Simulation summary

[DFT-PBE] B2 AlRu in Pm-3m, no. 221: bulk modulus = 204 GPa [measured: bulk modulus 208 GPa]
[PET-OMAD-S (machine-learned potential)] GaInS2 in P4/mmm, no. 123: bulk modulus = 67 GPa
[DFT (LDA)] rock-salt hafnium mononitride in Fm-3m, no. 225: bulk modulus = 310 GPa [measured: bulk modulus 306 GPa (rock salt)]
[MACE-MPA-0 (machine-learned potential)] SeTeZn2 in P2, no. 3: bulk modulus = 58 GPa
[r2SCAN+rVV10] LuMg3 in Pm-3m, no. 221: bulk modulus = 44 GPa
[PET-OMat-S (machine-learned potential)] Hf3SiTa2 in P63/mmc, no. 194: bulk modulus = 133 GPa
[DFT-PBEsol] GaIn2Sb3 in I-4m2, no. 119: bulk modulus = 45 GPa
[DFT-PBEsol] CaO2Sn in P4mm, no. 99: bulk modulus = 34 GPa
[PBE+D3(BJ)] indium(II) telluride in R3m, no. 160: bulk modulus = 24 GPa [measured: InTe (I4/mcm): bulk modulus 28.7 GPa (high-pressure diffraction)]
[MACE-MPA-0 (machine-learned potential)] SiTaZr in Pnma, no. 62: bulk modulus = 163 GPa
[DFT (LDA)] Pb3SSe2 in P-3m1, no. 164: bulk modulus = 61 GPa
[DFT (LDA)] Sn2SbBr in P-6m2, on the lattice of Sn2SbCl (remark: doubtful: differences from other cells or methods may come from unequal k-meshes, smearings or other settings): bulk modulus = 55 GPa
[PET-MAD-S 1.6+D3(BJ) (machine-learned potential)] S in P3121: bulk modulus = 14 GPa [measured: S (orthorhombic, Fddd): bulk modulus 7.7 GPa]
[PET-OMat-S (machine-learned potential)] AlMg2O6V in Cc, no. 9: bulk modulus = 104 GPa
[MACE-MPA-0 (machine-learned potential)] CoPt2Si6 in Immm, no. 71: bulk modulus = 150 GPa
[DFT-PBE] HgCd3S3Se in P3m1: bulk modulus = 50 GPa